Simulation summary

Task: estimate the r2SCAN meta-GGA result for Ag5Te4 in Pmm2.
Answer: transport spin polarization (negative if minority spins dominate) 0.00 %, min. plasma freq. over all directions 2.71 eV, maximum plasma frequency over all directions 3.93 eV, bulk resistivity times mean free path, ρ<sub>0λ</sub> 20.4 10⁻¹⁶ Ω m², ρλ along the best axis 16.5 10⁻¹⁶ Ω m² and ρλ along the worst axis 31.9 10⁻¹⁶ Ω m²

Task: estimate the r²SCAN+U result for ZnCoAl<sub>4</sub>O<sub>8</sub> in F-43m.
Answer: shear modulus 105 GPa and modulus of elasticity 270 GPa

Q: What does G0W0@r²SCAN (with r²SCAN's spin-orbit coupling added) give for KBaPbTaO<sub>6</sub> in F-43m?
A: The calculated smallest direct gap from G0W0 with spin-orbit coupling is 3.58 eV and the calculated difference between the direct and fundamental band gaps (G0W0+SOC) is 0.05 eV.

Q: What does r2SCAN meta-GGA give for Pd<sub>3</sub>Cu<sub>12</sub>Si<sub>4</sub> in I-43d?
A: The transport spin polarization (negative if minority spins dominate) is 0.00 %, the min. plasma freq. over all directions is 2.50 eV, the maximum plasma frequency over all directions is 2.50 eV, the bulk resistivity times mean free path, ρ<sub>0λ</sub> is 27.0 10⁻¹⁶ Ω m², the ρλ along the best axis is 27.0 10⁻¹⁶ Ω m² and the ρλ along the worst axis is 27.0 10⁻¹⁶ Ω m².

Q: What does DFT (PBEsol) give for ScSe (scandium monoselenide) in P6<sub>3</sub>/mmc?
A: The electrical resistivity at 300 K is 52.9 μΩ·cm.

Q: What does r²SCANh give for CdSnP<sub>8</sub> in P-1?
A: The average volume per atom is 22.0 A^3/atom.

Task: estimate the HSE06 hybrid DFT result for CSe<sub>2</sub> (carbon diselenide) in I-42d.
Answer: average volume per atom 19.1 A^3/atom

Q: What does r²SCANh give for cubic π-tin monosulfide (non-spin-polarized)?
A: The average volume per atom is 25.8 A^3/atom.
In the lab, SnS (Pnma) shows a volume of 24.19 Å³/atom (diffraction).